DFT results

Formula & Method & Cell volume per atom [Å^3/atom] & experiment \\
\hline
fluorite-type CuAl$_2$ & PBEsol & 15.7 & CuAl2 (I4/mcm): volume 14.96 Å³/atom (diffraction) \\